Calculated properties

compound & space group & case & method & theoretical band gap [eV] & observed \\
\hline
(010)-oriented SrS$_2$ surface & C2/c & 4.5 Å thick film & HSE06 hybrid DFT & 2.72 & SrS2 (C2/c): band gap 2.47 eV (nanostructure, diffuse reflectance) \\
LaCrS3 & Pnma & (001) surface, 19.4 Å film & HSE06 hybrid DFT & 0.90 & - \\
Be2Hg8Se6TeS3 & C2 & - & DFT (PBEsol) & 0.00 & - \\
In2PSb & C2 & (100) surface, 17.5 Å film & r²SCAN+D3(BJ)-ATM+SOC & 0.81 & - \\